SevenNet-l3i5 (machine-learned potential) run on BiSb₃ (R-3m) finished: cell volume per atom = 33.4 Å^3/atom
DFT-PBEsol run on CoCuRhTa (F-43m) finished: density of electronic states g(E) within roughly 0.2 eV on either side of the Fermi level = 0.296 states/eV per atom, average band velocity magnitude at E_F = 4.128 10⁵ m/s, G_H = 48.17 GPa, Young's modulus (Voigt–Reuss–Hill average) = 135.7 GPa, C11 = 257.0 GPa, C12 = 240.5 GPa
AM05 run on GaAl2N3 (P63mc), +1% biaxial strain in the (0001) plane, other dimensions held finished: computed E_g (direct) = 3.054 eV [experimental value: GaAl2N3 (alloy, P63mc): band gap 4.87 eV (film, optical transmittance and reflectance)]
AM05 run on C₂Mo₂TaV (Cm), on the lattice of Ti2TaVC2 finished: density of electronic states g(E) within roughly 0.2 eV on either side of the Fermi level = 0.638 states/eV per atom
DFT (LDA) run on chalcopyrite CdP₂Sn (I-42d), +4.5% shear strain between [110] and [001] finished: strain energy = 6.720 meV/atom, shear stress = 1.930 GPa
HSE06+D3(BJ) run on HfS₆TiZr (R3) finished: m_h* (harmonic average over directions) = 0.537 m0
DFT-PBEsol run on CuKO₂Rb₄Se (P4/mmm) finished: m_e* = 0.50 m0
PET-OMAD-S (machine-learned potential) run on ordered PtTe₀.₅S₀.₅Se (C2/m) (remark: doubtful: it includes the strain energy of another functional's geometry) finished: enthalpy of formation = -0.37 eV/atom
DFT-r2SCAN run on BaLaCu4 (P6/mmm) finished: enthalpy of formation = -0.10 eV/atom
r2SCAN+D3(BJ) run on S₂Te (C2), +1.2% biaxial strain in the (100) plane finished: strain energy = 1.171 meV/atom, average in-plane normal stress (+ tensile, − compressive) = 0.601 GPa
DFT-HSE06 run on Cu₄InSc (F-43m), +2.4% uniaxial strain along [001] finished: computed electronic band gap = 0.00 eV
DFT-HSE06 run on GaSiTaZn (I-4m2) finished: θ_D from the mean sound velocity = 412.9 K
PET-OMat-S (machine-learned potential) run on Mg6SeTe5 (R3), +3% biaxial strain in the (10-10) plane, other dimensions held finished: strain energy = 14.32 meV/atom, average in-plane normal stress (+ tensile, − compressive) = 2.147 GPa
DFT-PBEsol run on C₂HfTa₂V (Pm) finished: enthalpy of formation = -0.56 eV/atom
RPA@r2SCAN run on Cs₂H₄Pb (I4/mmm) finished: enthalpy of formation = 0.00 eV/atom
revTPSS run on ordered Hf₀.₅Zr₀.₅SnSe₄ (P-1) finished: density of electronic states g(E) within roughly 0.4 eV on either side of the Fermi level = 0.271 states/eV per atom
DFT (LDA) run on BeNaAgSiSe4 (I-4) finished: enthalpy of formation = -0.56 eV/atom
SevenNet-l3i5 (machine-learned potential) run on Pt3Au2Cu (P-3m1), -1% uniaxial strain along [1-100] (remark: without LO-TO splitting) finished: highest phonon wavenumber at q = 0 (without LO–TO splitting) = 223 cm-1
HSE06+D3 run on 1T-Se₂Sn, +3.38% shear strain between [11-20] and [0001] finished: lowest zone-center optical phonon frequency (negative if imaginary) = 117.5 cm-1
DFT-PBEsol run on HgPd₅ (Cmmm) finished: density of electronic states g(E) within roughly 0.2 eV on either side of the Fermi level = 1.220 states/eV per atom, G_H = 50.94 GPa, Young's modulus (Voigt–Reuss–Hill average) = 139.9 GPa, ν_VRH = 0.373, polycrystalline longitudinal sound velocity = 4.362 km s⁻¹, polycrystalline transverse sound velocity = 1.960 km s⁻¹
RPA@r2SCAN run on HgMg₂N₂ (I4/mmm) finished: enthalpy of formation = -0.33 eV/atom
DFT-HSE06 run on wurtzite TeZn (P6₃mc), +3% biaxial strain in the (11-20) plane (remark: without LO-TO splitting) finished: highest phonon wavenumber at q = 0 (without LO–TO splitting) = 168 cm-1 [experimental value: unstrained TeZn (F-43m): highest zone-centre phonon 176.8 cm⁻¹ (inelastic neutron scattering at room temperature)]
DFT-r2SCAN run on OSc₆Sn₂ (P-3m1) finished: density of electronic states g(E) within roughly 0.2 eV on either side of the Fermi level = 1.143 states/eV per atom
DFT-r2SCAN run on Ge₄Pb₃Sn (P3m1) finished: density of electronic states g(E) within roughly 0.2 eV on either side of the Fermi level = 0.229 states/eV per atom
HSE06+D3(BJ) run on ZnAl2SnO6 (P-3m1), +2.4% biaxial strain in the (0001) plane, other dimensions held finished: computed E_g (direct) = 0.402 eV
WC run on Ba₄Pt (Pm-3m) finished: enthalpy of formation = -0.36 eV/atom
DFT-HSE06 run on AlBiSe₂ (C2/c) finished: cell volume per atom = 25.0 Å^3/atom
r2SCAN+D3(BJ) run on AlGaTe3 (P21/m) (remark: doubtful) finished: m_h* (harmonic average over directions) = 0.455 m0
EAM (force field) run on Au₂Cu (I4/mmm) finished: lowest zone-center optical phonon frequency (negative if imaginary) = 77.36 cm-1
DFT (LDA) run on MnIr2 (Cmmm) finished: density of electronic states g(E) within roughly 0.2 eV on either side of the Fermi level = 1.127 states/eV per atom, spin polarization near the Fermi level = -5.09 %, highest spin moment of any atom = 0.528 μ_B
HSE06+D3(BJ) run on H4SnN2F2 (C2/m) finished: computed E_g (direct) = 4.881 eV
DFT-r2SCAN run on Hf2RuTiO8 (Cmmm) finished: net magnetic moment μ = 0.17 Bohr magnetons per atom